Computed values

Q: What does PET-OMAD-S (machine-learned potential) give for KAlSe2 (No. 122)?
A: The volume is 28 Å³/atom.

Q: What does PBEsol give for Mg3Y3PtCuAl (P-6)?
A: The volume is 22 Å³/atom.

Q: What does rev-vdW-DF2 give for PbHgTe2 (No. 38)?
A: The volume is 32 Å³/atom.

Q: What does rev-vdW-DF2 give for Ti2HgBr4 (C2/m)?
A: The volume is 28 Å³/atom.

Q: What does WC give for SrIr2Si2 (I4/mmm)?
A: The volume is 18 Å³/atom.

Task: estimate the r²SCAN result for PbCd3Se3Te (Pmm2).
Answer: volume 33 Å³/atom

Task: estimate the PBEsol result for ScHf3C2Se2 (No. 156).
Answer: volume 16 Å³/atom

Task: estimate the r2SCAN+D3(BJ)-ATM+SOC result for chalcopyrite CuBSe2.
Answer: volume 17 Å³/atom

Q: What does HSE06 give for CdMn3Se2Te2 (No. 160) (pressurized to 2 GPa) (remark: not the ground state)?
A: The volume is 29 Å³/atom.

Q: What does PET-MAD-S 1.6 (machine-learned potential) give for ScInPo2 (No. 164)?
A: The volume is 34 Å³/atom.

Q: What does PET-OMAD-S (machine-learned potential) give for Ga5Al3P8 (No. 160)?
A: The volume is 20 Å³/atom.

In the lab, unstrained ZnSiO3 (C2/c) shows a volume of 11.05 Å³/atom (diffraction).
Q: What does PBEsol give for zinc metasilicate (No. 155) (-1.5% (0001) biaxial strain)?
A: The volume is 9 Å³/atom.

Task: estimate the LDA result for C48H20I4 (No. 2).
Answer: volume 11 Å³/atom

Q: What does SCAN+rVV10 give for 1T-VSeS?
A: The volume is 18 Å³/atom.

Task: estimate the PBEsol result for BaAl2GeO6 (No. 148).
Answer: volume 13 Å³/atom

Q: What does rVV10 give for CH5NSe2 (Pc) (at 4 GPa)?
A: The volume is 12 Å³/atom.